| Formula | Space group | System | Method | Remark | Highest spin moment of any atom [μ_B] | experimental value |
|---|---|---|---|---|---|---|
| Mn₂Fe₄Pt₃Ni₃ | P4mm | - | DFT (PBEsol) | doubtful: differences from other cells or methods may come from unequal k-meshes, smearings or other settings | 3.337 | - |
| LuSeO₃F | P2₁/m | point defect H_{O} (3-fold site), 1-in-12 replacement | HISS | doubtful: differences from other cells or methods may come from unequal k-meshes, smearings or other settings | 0.188 | - |
| SrNi₂ZnF₈ | Cmmm | - | r2SCAN meta-GGA | - | 1.760 | - |
| MgSb₂P₂O₁₀ | P1 | point defect C_{P} (site 1 of 2), 1-in-6 replacement | HSE06 hybrid DFT | doubtful | 0.178 | - |
| MnCoO4 | Imma | (110) surface, 8.0 Å film | DFT (PBEsol) | - | 2.441 | - |
| KGdTe₄ | P4/nbm | (100)-oriented surface, film thickness 13.5 Å | r2SCAN meta-GGA | - | 7.099 | - |
| Ba₂NiB₂O₆ | C2/m | (100)-oriented surface, film thickness 12.3 Å | HSE06 hybrid DFT | - | 1.776 | - |
| Gd₂NCl₃ | Pbcn | point defect V_{Cl}[0] (8-fold site), 24 atoms/cell | HSE06 hybrid DFT | doubtful | 6.886 | - |
| Cu2ZrF8 | I422 | (101) surface, 9.4 Å film | HSE06 hybrid DFT | - | 0.836 | - |
| AcCuTeO6 | P312 | - | PBEsol+U | - | 0.922 | - |
| fluorite NpO₂ | - | (110)-oriented surface, film thickness 3.8 Å | DFT (PBEsol) | - | 2.494 | - |
| Rb₂NaMnH₆ | P3̄m1 | - | HSE06 hybrid DFT | doubtful: differences from other cells or methods may come from unequal k-meshes, smearings or other settings | 1.764 | - |
| MnGeO₃ | C2/c | - | TM | not the ground state | 4.496 | ordered moment 4.29 μB (for Mn, 4 K, neutron powder diffraction) |
| Sr₄In₈O₁₅N | Pm | - | vdW-DF-C09 | - | 0.658 | - |
| OsO2Cl2 | I4/mmm | sheet, 2 layers | rVV10 | doubtful: the cells may be in different spin or electronic states, so their differences needn't come from the stated change | 0.000 | - |
| NaNiO₂ | P2₁/c | (010)-oriented surface, film thickness 13.5 Å | HSE06 hybrid DFT | - | 1.601 | - |
| Si₂₀C₁₉Br | P3m1 | - | SCAN | doubtful | 0.024 | - |
| CsAcSSe | R3m | point defect Hᵢ[0], 28 atoms/cell | DFT (PBEsol) | - | 0.170 | - |
| CuCdAlS₃ | Cm | point defect V_{Cd}[0], 36 atoms/cell | Hartree-Fock | - | 0.567 | - |
| GdTe₂ | P4/nmm | (100)-oriented surface, film thickness 4.4 Å | r2SCAN meta-GGA | - | 6.794 | - |
| LiTl2FeF6 | Fm-3m | neutral F vacancy, 40-atom cell | r²SCAN+rVV10 | doubtful: the run may have ended in a false, metastable or unconverged electronic or spin state | 4.081 | - |
| Fe₂P₂O₇ | - | slab cut parallel to the (010) plane, ~12 Å thick, outermost Fe replaced by Sn | DFT (PBEsol) | - | 3.511 | - |
| Y2CoNiO6 | R-3 | - | r2SCAN meta-GGA | - | 1.492 | - |
| CrAlF6 | P-31c | - | DFT (PBEsol) | - | 2.511 | - |